First-principles data

Mn2CaNAs [Cmcm], neutral N monovacancy, 30-atom cell, from the pure elements | r2SCAN+rVV10 (remark: doubtful: it includes the strain energy of another functional's geometry) | E_f 3.20 eV
Rh6BaSi4 [P-6m2] | PET-OMat-S (machine-learned potential) | VRH shear modulus G 77.80 GPa | VRH Young's modulus 202.1 GPa | C11 257.2 GPa | C12 107.2 GPa | C13 130.0 GPa | C33 256.7 GPa
Ga3ZnAg4Ca2 [P-4m2] | r2SCAN+D4 | density of states N(E) averaged over approximately EF ± 0.4 eV 0.436 states/eV per atom
Zn5S4Se [I-4m2] | DFT-r2SCAN | lattice parameter a 3.851 Å | unit cell dimension c 27.19 Å | density 4.399 g/cc | average nearest-neighbor distance 2.349 Å | minimum nearest-neighbour distance 2.340 Å
thortveitite-type yttrium disilicate, Ge atom occupying an O lattice site (site 1 of 3), 1 in 21 | TASK | calculated widest band gap in the vicinity of the Fermi level 2.958 eV | calculated energy separation between the highest filled and lowest empty states 2.166 eV
VNbB [I4/mmm], (001) slab, 6.5 Å film | WC (remark: doubtful: it includes the strain energy of another functional's geometry) | surface energy 3.13 J/m²
ZnCd5S2Se4 [P31m], (10-10) slab, 18.9 Å film | DFT-r2SCAN | E_vac − E_CBM 4.34 eV
L12 PtFe3 | mBEEF | density of states N(E) averaged over approximately EF ± 0.4 eV 0.871 states/eV per atom | electron spin polarization in an energy window around EF -70.97 % | maximum local spin moment 2.954 μ_B [experiment: ordered moment 2.7 μB (for Fe)]
NiCdCs2F6 [Fm-3m] | DFT (LDA) (remark: not the ground state) | maximum local spin moment 1.656 μ_B
Al2SrH2 [P-3m1], (11-20) slab, 6.8 Å film | DFT-r2SCAN (remark: doubtful: it includes the strain energy of another functional's geometry) | surface energy 1.17 J/m²
PtTe2 (platinum ditelluride) [P-3m1] | SOGGA (remark: doubtful: it relaxed to a cell whose proportions differ from the given one's by over 8%) | density of states N(E) averaged over approximately EF ± 0.4 eV 0.402 states/eV per atom
Sn2Nb [I4/mcm], (101) slab, 10.8 Å film | DFT (LDA) (remark: doubtful: it includes the strain energy of another functional's geometry) | surface energy 1.31 J/m²
V6Cr3MoAl2 [I4mm] | DFT-HSE06 | volume 13.1 Å³/atom
RuLaSbO6 [P312], Cr atom occupying a Ru lattice site, 1 in 6 | r2SCAN+rVV10 | substitutional energy -3.74 eV
Sn4GeTe5 [I4], (100) surface, 19.7 Å film | HSE12 | calculated minimum vertical band gap 1.096 eV
Mn4Sc4Si3Ge [Pm] | DFT-HSE06 | calculated band gap 0.00 eV
ZrScP2 [P4/mmm], (110) slab, 5.2 Å film | LDA+SOC (remark: doubtful: it includes the strain energy of another functional's geometry) | surface energy 1.07 J/m²
Al7Cu [Fm-3m], neutral Al monovacancy (next to 10 Al and 2 Cu), 64-atom cell | DFT-r2SCAN | density of states N(E) averaged over approximately EF ± 0.4 eV 0.368 states/eV per atom
Sn2HgS3 [I4/mmm], (100) surface, 5.9 Å film | DFT-PBEsol | surface energy 0.50 J/m²
AlCo2Mn [Fm-3m], Bi atom occupying a Mn lattice site, 1 in 8 | DFT-PBEsol | substitutional energy 2.47 eV
PdCo2NiGe2 [P3m1], Pt substituting for Ni, 1 in 6 | DFT-r2SCAN (remark: doubtful: the cells may differ in a second way, such as a distortion that only some of them made, so their differences needn't come from the stated change) | substitutional energy -0.89 eV
NbHfSeTe3 [Pm], neutral Nb monovacancy, 24-atom cell, from the pure elements | vdW-DF-cx (remark: doubtful: it includes the strain energy of another functional's geometry) | E_f 2.69 eV
Ga2Cd3GeO8 [Cm], neutral Cd monovacancy (site 2 of 3), 28-atom cell | DD-r2SCANH | calculated energy separation between the highest filled and lowest empty states 1.473 eV | total spin moment per cell 2 μ_B | maximum local spin moment 0.875 μ_B
Pd2BaSb2 [P4/nmm], (100) slab, 9.4 Å film | HSE12s | density of states N(E) averaged over approximately EF ± 0.2 eV 0.420 states/eV per atom
chalcopyrite ZnGeAs2 [I-42d], Nb substituting for Ge, 1 in 10 | DFT-PBEsol | calculated energy separation between the highest filled and lowest empty states 0.162 eV
CuSeO4 (copper selenate) [C2/c], neutral Cu monovacancy, 36-atom cell, from the pure elements | DFT-HSE06 (remark: doubtful: it includes the strain energy of another functional's geometry) | E_f 6.28 eV
Bi7Ba4Sb [P2/m] | DFT-r2SCAN (remark: doubtful: the cells may differ in a second way, such as a distortion that only some of them made, so their differences needn't come from the stated change) | bulk modulus B0 39 GPa
Zr3O2 [R-3c], (10-11) slab, 9.2 Å film | MS-PBEl (remark: doubtful: it includes the strain energy of another functional's geometry) | surface energy 1.59 J/m²
VAuAg2S4 [I-42m], (100) slab, 5.5 Å film | DFT-PBEsol | surface energy 0.26 J/m²
Ti3Hf3GeSi2 [P31m], Zr atom occupying a Hf lattice site, 1 in 9 | DFT-PBEsol | density of states N(E) averaged over approximately EF ± 0.4 eV 0.683 states/eV per atom
LaTeO4F [C2/m] | r2SCAN+D3(BJ)-ATM | formation enthalpy -2.29 eV atom⁻¹
YZrCu2Ga2 [P-6m2] | vdW-DF2 | density of states N(E) averaged over approximately EF ± 0.2 eV 0.806 states/eV per atom